First-principles data

At the SevenNet-0 (machine-learned potential) level, aluminum iron silicide (AlFe2Si) (space group Fm-3m) shows a mean atomic volume of 11.0 A^3/atom. According to DFT (PBEsol), cobalt palladium silicide (CoPdSi2) (space group P21) (+2% (001) biaxial strain, out-of-plane dimension fixed) has a calculated energy gap of 0.00 eV. Experimentally, TiN (Fm-3m) has a volume of 9.51 Å³/atom (diffraction). According to PET-OMAD-S (machine-learned potential), titanium(III) nitride has a mean atomic volume of 9.3 A^3/atom. According to DFT (PBE), FeAg intermetallic (space group R-3m) has a near-Fermi-level density of states (DOS, window half-width ≈ 0.2 eV) of 0.908 states/eV per atom, a mean magnitude of the group velocity on the Fermi surface of 3.830 10⁵ m/s, a spin polarisation in the vicinity of the Fermi level of -67.79 % and a maximum local spin moment of 2.832 μ_B.